Calculated properties

Crystal; Symmetry; Theory; Calculated least direct gap [eV]; experiment
F₃Rb; Ibam; HSE06; 4.45; -
cuprous aluminum tetrabromide; P-42c; HSE06; 4.00; optical gap 4.39 eV (powder, diffuse reflectance onset)